DFT results

## AgF3Mn in R-3c, #167
DFT (r2SCAN) results
atomic volume: 13.5 Å^3/atom

## palladium(II) chloride in I4/m, #87
DFT-PBE results
atomic volume: 32.0 Å^3/atom
measured: PdCl2 (Pnnm): volume = 23.33 Å³/atom (diffraction)

## Ca5Pd3O12 in P-62m
DFT-PBEsol results
atomic volume: 11.9 Å^3/atom

## Ag4S4Zr in P-43m, #215
HSEsol results
atomic volume: 20.4 Å^3/atom

## Au7Ga5Na3 in C2, #5, spin polarization neglected
DFT (r2SCAN) results
atomic volume: 20.1 Å^3/atom

## I3Li5O in P4/mmm, #123
DFT-PBE results
atomic volume: 20.9 Å^3/atom

## BSiU in Imma, #74, spin polarization neglected
DFT (r2SCAN) results
atomic volume: 13.7 Å^3/atom

## chalcopyrite silver aluminum telluride
DFT (r2SCAN) results
atomic volume: 30.7 Å^3/atom
measured: volume = 29.31 Å³/atom (diffraction)

## MoNi6Rh2 in Immm, #71
DFT-PBE results
atomic volume: 12.1 Å^3/atom

## AuO6Pb2Re in P-1, #2
DFT (r2SCAN) results
atomic volume: 18.8 Å^3/atom

## magnesium tungstate in Imma, #74
DFT (r2SCAN) results
atomic volume: 12.9 Å^3/atom
measured: MgWO4 (P2/c): volume = 11.00 Å³/atom (diffraction)

## Ac2HfNiO6 in P21/c, #14
DFT (r2SCAN) results
atomic volume: 13.6 Å^3/atom